First-principles data

| Compound | Space group | Case | Method | Remark | Result | experiment |
|---|---|---|---|---|---|---|
| MoReS<sub>4</sub> | C2/m, #12 | 2D sheet, 5 layers | r2SCAN+D3(BJ)-ATM | - | density of states within about 0.2 eV of the Fermi level 0.432 states/eV per atom | - |
| PtAl | - | (001) film, about 10 Å thick | r2SCAN | - | density of states within about 0.2 eV of the Fermi level 0.274 states/eV per atom | - |
| AlIn<sub>4</sub>GaSe<sub>6</sub> | - | 2D sheet | LAK | doubtful: it includes the strain energy of another functional's geometry | energy of mixing from AlGa5Se6 and AlIn5Se6 as such sheets 0.136 meV/atom | - |
| PdTiMoS6 | Cm, #8 | arsenic substituting for sulfur (As_S) (site 4 of 6), 1-in-18 replacement | r2SCAN+D3(BJ) | - | density of states within about 0.4 eV of the Fermi level 0.241 states/eV per atom | - |
| (11-20) SrMg<sub>2</sub>CO surface | P3m1, #156 | 5.6 Å film | vdW-DF-cx | - | work function 2.36 eV | - |
| InVP2I2 | P-6m2, #187 | chlorine substituting for iodine (Cl_I), 1-in-8 replacement | PBE+D3(BJ) | - | density of states within about 0.4 eV of the Fermi level 0.505 states/eV per atom | - |
| Hg<sub>2</sub>Mg<sub>5</sub>ZnS<sub>4</sub>Te<sub>4</sub> | P1, #1 | - | PBEsol | - | volume 27.4 Å³ per atom | - |
| (0001) hcp Zn surface | - | 11.6 Å film | PBE | - | computed band gap 0.00 eV | bulk Zn (P63/mmc): band gap = 0 eV (a metal, no gap) |
| CsSnICl<sub>2</sub> | P4/mmm, #123 | - | optB88-vdW | - | bulk modulus 21 GPa | - |
| (100) Ni<sub>2</sub>GeSi surface | P2<sub>1</sub>, #4 | 4.7 Å film | PBE | - | density of states within about 0.2 eV of the Fermi level 0.414 states/eV per atom | - |
| (111) fluorite-type PtAl<sub>2</sub> surface | - | 6.8 Å film | RPBE | doubtful: it includes the strain energy of another functional's geometry | surface energy 1.13 J/m² | - |
| CuPt-ordered InGaP<sub>2</sub> | - | - | PW91 | doubtful: it includes the strain energy of another functional's geometry | formation energy -0.30 eV per atom | - |